Simulation summary

| Formula | Space group | measured | Functional | Result |
|---|---|---|---|---|
| Sn₃La₅Cl | P6₃/mcm | a = 9.603, c = 6.89 Å (diffraction) | r2SCAN | mass density 6.419 g cm⁻³; average nearest-neighbor distance 3.230 angstrom; unit cell dimension a 9.657 angstrom; length of lattice vector c 6.957 angstrom; mean Cl–neighbor distance (8 nearest neighbors) 3.166 angstrom |
| ordered Be₂Zn₃Se₁.₅S₀.₅Te₃ | Pm | - | PBE | mass density 5.029 g cm⁻³; average nearest-neighbor distance 2.410 angstrom; unit cell dimension a 7.071 angstrom; b-axis length 4.096 angstrom; length of lattice vector c 16.84 angstrom; conventional unit-cell parameter β 98.00 deg |
| Pd2Pt2GeSi3 | Pm | - | PBE | mass density 10.12 g cm⁻³; average nearest-neighbor distance 2.456 angstrom; unit cell dimension a 5.675 angstrom; b-axis length 3.589 angstrom; length of lattice vector c 6.124 angstrom; conventional unit-cell parameter β 90.33 deg |
| SnSiGe2 | Pmm2 | - | r2SCAN | mass density 4.859 g cm⁻³; average nearest-neighbor distance 2.493 angstrom; mean Sn–neighbor distance (4 nearest neighbors) 2.594 angstrom; mean Si–neighbor distance (4 nearest neighbors) 2.515 angstrom |
| ZnNi₂Co₂La | Ama2 | - | PBEsol | mass density 8.540 g cm⁻³; average nearest-neighbor distance 2.495 angstrom; unit cell dimension a 7.828 angstrom; b-axis length 5.087 angstrom; length of lattice vector c 8.585 angstrom; mean Ni–neighbor distance (6 nearest neighbors) 2.439 angstrom |
| corundum (Al₂O₃) | - | density = 3950 kg/m³ (fiber FP), a = 4.758, c = 12.991 Å (α) | PBEsol | mass density 3.955 g cm⁻³; average nearest-neighbor distance 1.861 angstrom; unit cell dimension a 4.774 angstrom; length of lattice vector c 13.02 angstrom; mean Al–neighbor distance (6 nearest neighbors) 1.918 angstrom |
| ordered HfSi₀.₇₅Ge₀.₂₅O₄ | P4̄3m | - | PBE | mass density 3.261 g cm⁻³; average nearest-neighbor distance 1.706 angstrom; unit cell dimension a 8.310 angstrom; mean Si–neighbor distance (4 nearest neighbors) 1.635 angstrom; mean Ge–neighbor distance (4 nearest neighbors) 1.745 angstrom |
| Mg4Zn2CdO7 | C2/m | - | r2SCAN | mass density 5.343 g cm⁻³; average nearest-neighbor distance 2.070 angstrom; unit cell dimension a 9.693 angstrom; b-axis length 4.326 angstrom; length of lattice vector c 6.767 angstrom; conventional unit-cell parameter β 97.70 deg |
| ordered Sn₀.₅SiGe₁.₅N₄ | Pm | - | r2SCAN | mass density 4.853 g cm⁻³; average nearest-neighbor distance 1.787 angstrom; unit cell dimension a 7.971 angstrom; b-axis length 3.074 angstrom; length of lattice vector c 8.063 angstrom; conventional unit-cell parameter β 119.0 deg |
| VNbHf₆N₈ | P2/m | - | PBEsol | mass density 12.64 g cm⁻³; average nearest-neighbor distance 2.201 angstrom; unit cell dimension a 5.448 angstrom; b-axis length 3.144 angstrom; length of lattice vector c 10.34 angstrom; conventional unit-cell parameter β 100.2 deg |
| SnCoO₃ | R3̄ | - | PBEsol | mass density 6.691 g cm⁻³; average nearest-neighbor distance 2.040 angstrom; unit cell dimension a 5.252 angstrom; length of lattice vector c 14.06 angstrom; mean Sn–neighbor distance (6 nearest neighbors) 2.092 angstrom |
| Nb₃As₃IBr₂ | Cm | - | PBE | mass density 6.101 g cm⁻³; average nearest-neighbor distance 2.596 angstrom; unit cell dimension a 19.40 angstrom; b-axis length 3.458 angstrom; length of lattice vector c 6.416 angstrom; conventional unit-cell parameter β 92.29 deg |
| Fe₆AsP₂ | P6̄ | - | PBE | mass density 7.521 g cm⁻³; average nearest-neighbor distance 2.296 angstrom; unit cell dimension a 5.946 angstrom; length of lattice vector c 3.404 angstrom; mean P–neighbor distance (9 nearest neighbors) 2.324 angstrom; mean As–neighbor distance (9 nearest neighbors) 2.488 angstrom |
| Zr₄YLa₃O₁₄ | R3̄m | - | r2SCAN | mass density 5.874 g cm⁻³; average nearest-neighbor distance 2.151 angstrom; unit cell dimension a 7.594 angstrom; length of lattice vector c 18.59 angstrom; mean La–neighbor distance (8 nearest neighbors) 2.550 angstrom; mean Y–neighbor distance (8 nearest neighbors) 2.494 angstrom |
| Y₂Ge₂O₇ | C2/m | - | PBEsol | mass density 4.687 g cm⁻³; average nearest-neighbor distance 1.843 angstrom; unit cell dimension a 6.970 angstrom; b-axis length 9.120 angstrom; length of lattice vector c 4.959 angstrom; conventional unit-cell parameter β 102.1 deg |
| Al₈Cu₂AuAg | C222 | - | PBEsol | mass density 5.602 g cm⁻³; average nearest-neighbor distance 2.577 angstrom; unit cell dimension a 5.132 angstrom; b-axis length 8.601 angstrom; length of lattice vector c 8.701 angstrom; mean Au–neighbor distance (10 nearest neighbors) 2.692 angstrom |
| ordered Ba₀.₅Ca₀.₅TaO₃ | Fm3̄m | - | PBEsol | mass density 8.018 g cm⁻³; average nearest-neighbor distance 2.186 angstrom; unit cell dimension a 8.074 angstrom; mean Ba–neighbor distance (12 nearest neighbors) 2.854 angstrom; mean Ca–neighbor distance (12 nearest neighbors) 2.854 angstrom |
| ordered MgCrPBr₀.₅Cl₀.₅ | Cmm2 | - | PBEsol | mass density 2.944 g cm⁻³; average nearest-neighbor distance 2.424 angstrom; mean Br–neighbor distance (4 nearest neighbors) 2.659 angstrom; mean Cl–neighbor distance (4 nearest neighbors) 2.543 angstrom |
| In₄AsPO₁₀ | P1 | - | PBE | mass density 5.562 g cm⁻³; average nearest-neighbor distance 1.836 angstrom; unit cell dimension a 5.365 angstrom; b-axis length 6.523 angstrom; length of lattice vector c 7.037 angstrom; mean P–neighbor distance (4 nearest neighbors) 1.561 angstrom |
| In₃Sb₃SeTe₄S₄ | Cm | - | PBE+D3(BJ) | mass density 5.908 g cm⁻³; average nearest-neighbor distance 2.744 angstrom; unit cell dimension a 20.84 angstrom; b-axis length 4.035 angstrom; length of lattice vector c 10.79 angstrom; conventional unit-cell parameter β 117.9 deg |
| AlIn2GaO6 | R3 | - | PBE | mass density 6.353 g cm⁻³; average nearest-neighbor distance 1.976 angstrom; unit cell dimension a 5.265 angstrom; length of lattice vector c 13.80 angstrom; mean In–neighbor distance (6 nearest neighbors) 2.209 angstrom; mean Al–neighbor distance (6 nearest neighbors) 1.964 angstrom |
| Ta2W2Mo2As5P | Cm | - | LDA | mass density 11.61 g cm⁻³; average nearest-neighbor distance 2.514 angstrom; unit cell dimension a 6.606 angstrom; b-axis length 6.653 angstrom; length of lattice vector c 8.790 angstrom; conventional unit-cell parameter β 100.8 deg |
| Pt₃Pd₅GeSi₇ | Pm | - | PBEsol | mass density 9.695 g cm⁻³; average nearest-neighbor distance 2.429 angstrom; unit cell dimension a 5.580 angstrom; b-axis length 7.074 angstrom; length of lattice vector c 6.017 angstrom; conventional unit-cell parameter β 90.08 deg |
| Ti₃CN₂ | Immm | - | PBEsol | mass density 5.352 g cm⁻³; average nearest-neighbor distance 2.111 angstrom; unit cell dimension a 2.995 angstrom; b-axis length 4.228 angstrom; length of lattice vector c 8.997 angstrom; mean N–neighbor distance (6 nearest neighbors) 2.121 angstrom |